PET-OMAD-S (machine-learned potential) gives zinc blende tin antimonide a formation energy of 0.24 eV per atom.
PBE predicts that InNaSe (P4/mmm, #123) has a formation energy of -0.46 eV per atom.
SCAN predicts that Sc2PtPdBi2 (R3m, #160) (remark: doubtful: it includes the strain energy of another functional's geometry) has a formation energy of -1.13 eV per atom.
LDA predicts that Tl2InSbS4 (P-42c, #112) has a formation energy of -0.25 eV per atom.
PBE+U gives Gd2Mn3Sb4S12 (Cm) a formation energy of -1.04 eV per atom.
PBE predicts that CdCo2O3 (P3m1) (remark: not the ground state) has a formation energy of -0.73 eV per atom.
SevenNet-l3i5 (machine-learned potential) gives silver tantalate (R-3c, #167) a formation energy of -1.99 eV per atom.
PBEsol gives YScInN3 (P3m1) a formation energy of -1.24 eV per atom.
r2SCAN+D3(BJ) gives CuSn5O6 (P4mm, #99) a formation energy of -1.27 eV per atom.
WC gives Tl2ClBr (P4/mmm) a formation energy of -1.05 eV per atom.
PBE predicts that NaBiRu2O6 (R3) has a formation energy of -1.10 eV per atom.
LDA predicts that Sc3FeBC3 (Cm) (remark: doubtful: it includes the strain energy of another functional's geometry) has a formation energy of -0.52 eV per atom.
PET-OMat-S (machine-learned potential) gives Ge2Al2Te5 (P-3m1) (remark: doubtful: it includes the strain energy of another functional's geometry) a formation energy of -0.23 eV per atom.
r2SCAN gives SrPbSn2O6 (P4/mmm, #123) (remark: doubtful: it includes the strain energy of another functional's geometry) a formation energy of -2.07 eV per atom.
PET-OMat-S (machine-learned potential) gives RbFeTe2 (C2/c, #15) a formation energy of -0.42 eV per atom.
MACE-MPA-0 (machine-learned potential) gives ErNi4In (F-43m, #216) a formation energy of -0.41 eV per atom.
PBE gives Ga7P4As3 (R3m, #160) a formation energy of -0.38 eV per atom.
PBE+U gives Fe4SiO7 (P3, #143) a formation energy of -1.97 eV per atom.
PW91 predicts that Co3Ag3Sb2 (P4mm, #99) (remark: doubtful: it includes the strain energy of another functional's geometry) has a formation energy of 0.19 eV per atom.
PBE+D3(BJ) gives BiVC2 (P63mc, #186) a formation energy of 0.92 eV per atom.
PET-OMat-S (machine-learned potential) gives Ti3TaNb4Ru8 (P4mm, #99) a formation energy of -0.41 eV per atom.
As measured, SnO2 (tetragonal, P42/mnm) has a formation enthalpy of -577.6 kJ/mol (298.15 K). LDA gives stannic oxide (C2/c, #15) a formation energy of -1.53 eV per atom.
PET-OMat-S (machine-learned potential) gives YCu4In (F-43m) a formation energy of -0.28 eV per atom.
LDA gives Ge2Ga2Se5 (P-3m1, #164) (remark: doubtful: it includes the strain energy of another functional's geometry) a formation energy of -0.34 eV per atom.
When LiAlO2 (phase not stated) is measured, the formation enthalpy is -284.5 kcal/mol. PBE gives lithium aluminum oxide (R-3m, #166) a formation energy of -2.53 eV per atom.
PET-OMat-S (machine-learned potential) predicts that VRuSi (P-62m) has a formation energy of -0.49 eV per atom.
LDA predicts that TaVO4 (Cmmm) has a formation energy of -3.10 eV per atom.
AM05 predicts that ordered ZnS0.6Se0.4 (Cm, #8) (remark: doubtful: it includes the strain energy of another functional's geometry) has a formation energy of -0.66 eV per atom.
When CuS (P63/mmc) is measured, the formation enthalpy is -53.1 kJ/mol (298 K). r2SCAN+D3(BJ) gives CuS (Pmmn) a formation energy of -0.03 eV per atom.
PBE gives Pb2SnTiO6 (P4mm) a formation energy of -1.86 eV per atom.
r2SCAN predicts that ordered RbBr0.5I0.5 (P4/mmm, #123) has a formation energy of -1.96 eV per atom.
Measurements on CuTe (Pmmn) find a formation enthalpy of -23.6 kJ/mol (powder, 298 K, emf). PBE+D3(BJ) gives vulcanite copper(II) telluride (Pmmn, #59) a formation energy of -0.02 eV per atom.